First-principles data

Ge4SSe3 in Pm | HSE06@PBE | computed E_g 1.57 eV [expt.: GeS0.25Se0.75 (alloy, Pnma): band gap 1.27 eV (nanostructure, diffuse reflectance)]
trigonal Zr2Si3C3Sn2 in P3m1, at 4 GPa | DFT-PBE | computed E_g 0.00 eV
hexagonal NiAl7 in P-6m2 | EAM (force field) (remark: doubtful: it relaxed to a cell whose proportions differ from the given one's by over 8%) | V/N 15.6 Å³ per atom
orthorhombic YHfC4 in Pmmm, -0.5% (001) biaxial strain | DFT-PBEsol | V/N 10.0 Å³ per atom
Au2BiGaO4 in P-3m1 | MACE-MPA-0 (machine-learned potential) | E_form -0.94 eV atom⁻¹
monoclinic Mo5CrN6 in C2/m | DFT-PBEsol | V/N 9.5 Å³ per atom
cubic palladium (Pd) in Fm-3m | r²SCAN+rVV10 | D(E) averaged from about 0.2 eV below to about 0.2 eV above E_F 2.015 states/eV per atom | mean magnitude of the group velocity on the Fermi surface 2.975 10⁵ m/s | Voigt–Reuss–Hill shear modulus 45.55 GPa | Young's modulus (Voigt–Reuss–Hill average) 126.8 GPa | elastic modulus C11 228.1 GPa | elastic modulus C12 180.2 GPa [expt.: shear modulus 43 GPa (polycrystal), Young's modulus 124 GPa (298 K), C11 226.1 GPa (single crystal, 300 K), C12 177.1 GPa (single crystal, 293 K, ultrasonic)]
W3S5Se, isolated sheet, uniaxial strain of +2.25% parallel to the shortest primitive vector | DFT (r2SCAN) (remark: doubtful) | CBM depth below vacuum 3.94 eV
Ga2PSb in Pmm2 | DFT (r2SCAN) | E_form -0.30 eV atom⁻¹
trigonal MnWPAs in P3m1 | MACE-MPA-0 (machine-learned potential) (remark: not the ground state) | elastic modulus C44 168.4 GPa | polycrystalline Poisson's ratio ν (Hill average) 0.256 | polycrystalline longitudinal sound velocity 5.494 km/s | shear sound speed (polycrystalline) 3.145 km/s | Debye temperature (elastic) 429.4 K
fluorite-type nickel disilicide | DFT-PBEsol | unit cell dimension a 5.400 Å | theoretical density 4.846 g/cm³ | mean nearest-neighbor separation 2.338 Å [expt.: a = 5.395 Å (fluorite), density 4.83 g/cm³]
RbKMg2F6 in P4/mmm, -0.8% biaxial strain in the (001) plane | DFT-PBEsol | unit cell dimension a 3.988 Å | lattice constant c 8.082 Å | theoretical density 3.710 g/cm³ | mean nearest-neighbor separation 2.163 Å | distance from potassium to the closest atom in its first coordination shell 2.809 Å | longest K–X distance (X = first-shell neighbor) 2.820 Å
hexagonal Hf2Zr2CN3 in P-6m2 | DFT-PBEsol | E_form -1.33 eV atom⁻¹
Pb3AsPO8 in R3m, at 8 GPa | DFT (LDA) | V/N 12.5 Å³ per atom
yavapaiite-type BaGeP2O8, -3% uniaxial deformation along [100] | DFT-PBEsol (remark: doubtful) | hole conductivity effective mass (directional harmonic mean) 2.086 m0
GaNbS2Se2, isolated sheet | DFT (r2SCAN) (remark: doubtful) | E_vac − E_VBM 5.75 eV
hexagonal ScV2N2Br in P-6m2 | PET-OMat-S (machine-learned potential) | E_form -0.96 eV atom⁻¹
In2GaAlSb4 in Cm | DFT-PBE | Voigt–Reuss–Hill shear modulus 23.33 GPa | Young's modulus (Voigt–Reuss–Hill average) 58.90 GPa | polycrystalline Poisson's ratio ν (Hill average) 0.263 | Vickers hardness (empirical model) 3.523 GPa | polycrystalline longitudinal sound velocity 3.772 km/s | shear sound speed (polycrystalline) 2.141 km/s
BiNbO4 in Cmmm | DFT (r2SCAN) | electron effective mass m* 0.60 m0
tetragonal In2AgSn in P4/mmm | WC | D(E) averaged from about 0.2 eV below to about 0.2 eV above E_F 0.433 states/eV per atom | mean magnitude of the group velocity on the Fermi surface 7.964 10⁵ m/s
orthorhombic CsCu2F3 in Cmcm | HSE03 | computed minimum direct band gap 2.291 eV
orthorhombic rhodium germanide (RhGe) in Pnma, applied [001]–[010] shear of +3.6% | DFT-PBE | mean nearest-neighbor separation 2.493 Å | distance from germanium to the closest atom in its first coordination shell 2.493 Å | longest Ge–X distance (X = first-shell neighbor) 2.953 Å
monoclinic Sc2GaAl3N6 in Cm, under uniaxial strain of +2% in the [001] direction, other dimensions fixed | SevenNet-l3i5 (machine-learned potential) | total energy per atom referenced to zero strain 3.889 meV per atom | uniaxial stress (tension positive) 5.110 GPa
orthorhombic MnFeCoNi in Pmm2, +0.8% (001) biaxial strain | DFT-PBEsol | D(E) averaged from about 0.2 eV below to about 0.2 eV above E_F 1.231 states/eV per atom | mean magnitude of the group velocity on the Fermi surface 2.239 10⁵ m/s | spin polarization near E_F 31.34 % | maximum local spin moment 2.151 Bohr magnetons | average in-plane normal stress (+ tensile, − compressive) 4.343 GPa